{"compound": "beta-molybdenum diboride", "system": "substitutional N impurity at the B site (N_B) (site 2 of 2), 1 out of 16", "method": "r2SCAN", "DOS within ~0.4 eV of EF [states/eV per atom]": 0.336}
{"compound": "Rb2AuCuTe2", "space_group": "C2/m, monoclinic", "system": "(010) facet, film 8.1 angstroms in thickness", "method": "r2SCAN", "surface energy σ [J/m^2]": 0.33}
{"compound": "K2AuAgO4", "space_group": "Pm, monoclinic", "system": "substitutional Cu impurity at the Ag site (Cu_Ag), 1 out of 4", "method": "HSE06", "ΔE_sub [eV]": -1.51}
{"compound": "AuAg4In", "space_group": "Cmmm, orthorhombic", "system": "(100) facet, film 4.1 angstroms in thickness", "method": "LDA", "remark": "doubtful", "DOS within ~0.2 eV of EF [states/eV per atom]": 0.424}
{"compound": "MgTi4S8", "space_group": "R-3m, rhombohedral", "system": "substitutional Se impurity at the S site (Se_S) (4-fold site), Se doping level: 3.12%", "method": "r2SCAN", "DOS within ~0.4 eV of EF [states/eV per atom]": 0.473}
{"compound": "Yb4H4BrCl3", "space_group": "I4mm, tetragonal", "method": "PBEsol", "remark": "doubtful: it relaxed to a cell whose proportions differ from the given one's by over 8%", "enthalpy of formation [eV atom⁻¹]": -1.49}
{"compound": "ScAg2Zn", "space_group": "P4mm, tetragonal", "method": "r2SCAN", "a-axis lattice constant [Å]": 3.323, "unit-cell parameter c [Å]": 6.427, "theoretical density [g/cm³]": 7.628, "⟨dNN⟩ [Å]": 2.801, "separation of the closest pair of atoms [Å]": 2.715}
{"compound": "rock-salt americium monophosphide", "method": "r2SCAN", "net spin moment [μB per atom]": 3.00}
{"compound": "Rb2OsF6", "space_group": "Fm-3m, cubic", "system": "neutral interstitial F (F_i), 36-site supercell", "method": "vdW-DF-cx", "DOS within ~0.4 eV of EF [states/eV per atom]": 0.416, "electron spin polarization in an energy window around EF [%]": -90.64, "cell spin magnetic moment [Bohr magnetons]": 6.955, "highest spin magnetic moment among all atomic sites [Bohr magnetons]": 1.565}
{"compound": "V5S8 (pentavanadium octasulfide)", "space_group": "C2/m, monoclinic", "method": "r2SCAN", "highest spin magnetic moment among all atomic sites [Bohr magnetons]": 1.928, "expt.": "ordered moment = 1.5 μB (for V, neutron diffraction)"}
{"compound": "ordered NiSe1.5S0.5", "system": "neutral Ni-on-Se antisite defect (Ni_Se) (site 3 of 3) in a sheet, relative to the pure elements, supercell of 36 atoms", "method": "PET-OMat-S (machine-learned potential)", "formation energy E_f [eV]": 1.40}
{"compound": "scheelite-type barium tungsten oxide", "space_group": "I4_1/a, tetragonal", "system": "substitutional Se impurity at the O site (Se_O), Se doping level: 6.25%", "method": "HSE06", "calculated maximum gap around the Fermi energy [eV]": 4.283, "calculated energy gap between occupied and unoccupied states [eV]": 4.283}
{"compound": "WSSe", "space_group": "Pnma, orthorhombic", "system": "freestanding sheet, thickness 1 layer", "method": "rMS-RPBEl", "E_vac − E_VBM [eV]": 5.25}
{"compound": "MgScIrPt", "space_group": "P4mm, tetragonal", "system": "neutral vacancy on the Mg sublattice (V_Mg), 32-site supercell", "method": "r2SCAN", "mean outward NN displacement Δr around the defect [Å]": -0.029, "max. displacement of host atoms [Å]": 0.127}
{"compound": "YbCu2", "space_group": "I4_1/amd, tetragonal", "method": "PBEsol", "atomic volume [Å3/atom]": 15.5, "expt.": "YbCu2 (Imma): volume = 18.22 Å³/atom (diffraction)"}
{"compound": "Nb4N5", "space_group": "I4/m, tetragonal", "system": "(110) facet, film 14.5 angstroms in thickness", "method": "LDA", "DOS within ~0.2 eV of EF [states/eV per atom]": 0.205}